Task: estimate the LDA result for CaMn5S6 (C2/m) (remark: not the ground state).
Answer: density of electronic states g(E) within roughly 0.4 eV on either side of the Fermi level 0.473 states/eV per atom, spin polarization near E_F 3.20 % and highest spin moment of any atom 4.269 μ_B

Task: estimate the r²SCAN result for IrPd2NiGe2 (P21/m).
Answer: E_form -0.37 eV atom⁻¹

Task: estimate the HSE06 result for MgZnV2F10 (C2).
Answer: highest spin moment of any atom 1.512 μ_B

Q: What does AM05 give for a neutral Al-on-Li antisite in LiAl (I41/amd) (under -0.75% of biaxial strain in the (001) plane, 32-atom cell, Al-rich)?
A: The formation enthalpy is 0.76 eV.

Q: What does r²SCAN give for the (001) surface of CdCl2 (Pnnm) (slab thickness = 7.8 Å)?
A: The surface formation energy is 0.29 J m⁻².

Task: estimate the PBE result for a thin (10-11)-oriented layer of Ni3S2 (around 12 angstroms thick, outermost nickel swapped out for aluminum).
Answer: density of electronic states g(E) within roughly 0.2 eV on either side of the Fermi level 0.543 states/eV per atom

Task: estimate the revPBE result for the (110) surface of NiSi2 (Fm-3m) (slab thickness = 7.6 Å).
Answer: work function Φ 4.42 eV
Measurements on NiSi2 (Fm-3m) find a work function of 5.03 eV.

Task: estimate the PBEsol result for a thin (10-10)-oriented layer of CV2 (~10 Å thick).
Answer: cell parameter a 2.868 Å, lattice constant b 4.487 Å, average nearest-neighbor distance ⟨d_NN⟩ 1.987 Å and z_max − z_min of the atomic positions 8.558 Å

Task: estimate the LDA result for the (010) surface of MoAl2 (Cmmm) (18.2 Å film).
Answer: density of electronic states g(E) within roughly 0.2 eV on either side of the Fermi level 0.841 states/eV per atom

Q: What does PET-OMat-S (machine-learned potential) give for the (11-20) surface of Al5PAs4 (R3m) (slab thickness = 4.0 Å)?
A: The surface formation energy is 0.59 J m⁻².

Task: estimate the r²SCAN result for the (001) surface of Nb (Im-3m) (slab thickness = 11.6 Å) (remark: doubtful: it includes the strain energy of another functional's geometry).
Answer: surface formation energy 2.48 J m⁻²
Measurements on Nb (Im-3m) find a mean surface energy of 2.1 J/m² (high temperature, near melting point).

Task: estimate the r²SCAN result for a gallium atom occupying an iridium lattice site in Sr3CdIrO6 (R-3c) (1-in-4 replacement).
Answer: net magnetic moment of the simulation cell (spin only) 3.999 μ_B and highest spin moment of any atom 0.581 μ_B

Q: What does PBEsol give for the (10-11) surface of GeP3 (R-3m) (slab thickness = 15.4 Å)?
A: The surface formation energy is 0.57 J m⁻².

Q: What does PBE give for a neutral palladium vacancy in CeMg2Si2-type BaPd2As2 (supercell size: 30 atoms, reference: pure elements)?
A: The formation enthalpy is 0.78 eV.

Q: What does PBEsol give for the (11-20) surface of Li4Cu2AgAl (R-3m) (slab thickness = 10.6 Å)?
A: The average nearest-neighbor distance ⟨d_NN⟩ is 2.515 Å, the height difference between the highest and lowest nuclei in the film is 9.464 Å and the min. internuclear distance is 2.361 Å.

Task: estimate the MACE-MPA-0 (machine-learned potential) result for the (100) surface of CoNiSi4 (Pmmn) (slab thickness = 3.8 Å).
Answer: surface formation energy 1.46 J m⁻²

Task: estimate the PBE result for a zinc atom occupying a platinum lattice site (site 2 of 2) in Pt2GeSi (P2_1/m) (25% Zn doping).
Answer: density of electronic states g(E) within roughly 0.4 eV on either side of the Fermi level 0.296 states/eV per atom

Q: What does PBE give for Sn2HfGe3Si2O16 (Pmm2)?
A: The directionally averaged hole effective mass (harmonic mean) is 1.566 m₀.

Task: estimate the PBEsol result for the (110) surface of zincblende GaP (F-43m) (slab thickness = 5.8 Å).
Answer: electron affinity 5.09 eV
In the lab, it shows an electron affinity of 3.74 eV ((110) face, photoemission ionisation energy less the band gap).

Task: estimate the r²SCAN result for TaVZr2C2N2 (Pm).
Answer: density of electronic states g(E) within roughly 0.4 eV on either side of the Fermi level 0.432 states/eV per atom, spin polarization near E_F 13.49 % and highest spin moment of any atom 0.745 μ_B

Task: estimate the r²SCAN result for the (010) surface of Sr2PdO3 (Immm) (slab thickness = 7.9 Å).
Answer: surface formation energy 1.24 J m⁻²

Q: What does rev-vdW-DF2 give for Mo4S4Se3Te (Pm)?
A: The E_form is -0.79 eV atom⁻¹.

Task: estimate the PBEsol result for the (10-11) surface of CaCd2Sb2 (P-3m1) (10.6 Å film).
Answer: electron affinity 3.90 eV

Q: What does LDA give for an ultrathin sheet of tetragonal AgI (2 layers thick)?
A: The calculated minimum direct energy gap is 1.438 eV.
Experiment gives bulk AgI (wurtzite, P63mc) a band gap of 2.8 eV (300 K).

Task: estimate the r²SCAN+rVV10 result for a neutral Te-on-Mo antisite (next to 6 Se) in MoSeTe (P-6m2) (24-atom cell, from the pure elements) (remark: doubtful: it includes the strain energy of another functional's geometry).
Answer: formation enthalpy 4.81 eV

Q: What does vdW-DF-C09 give for the neutral hydrogen interstitial in WMo3Se5Te3 (P3m1) (36-atom host supercell) (remark: doubtful)?
A: The net magnetic moment of the simulation cell (spin only) is 0.210 μ_B and the highest spin moment of any atom is 0.056 μ_B.

Task: estimate the r²SCAN result for a neutral germanium vacancy in Si3Ge3N8 (R3) (supercell size: 28 atoms, reference: pure elements) (remark: doubtful: it includes the strain energy of another functional's geometry).
Answer: formation enthalpy 8.16 eV

Q: What does HSE06@PBE give for Cd2SeTe (R3m)?
A: The calculated bandgap energy is 0.94 eV.

Q: What does rev-vdW-DF2 give for a neutral native sulfur interstitial in WMoS4 (P-6m2) (24-atom host supercell)?
A: The maximum displacement of a host atom from its unrelaxed position is 1.010 Å.

Task: estimate the LDA result for Sc4MgZnO8 (F-43m).
Answer: E_form -3.46 eV atom⁻¹

Task: estimate the PBE+D3(BJ) result for the (010) surface of Sr3P4 (Fdd2) (slab thickness = 12.9 Å).
Answer: IP 3.25 eV

Task: estimate the WC result for the (110) surface of In2NP (Pmc2_1) (slab thickness = 13.3 Å) (remark: doubtful: it includes the strain energy of another functional's geometry).
Answer: surface formation energy 0.72 J m⁻²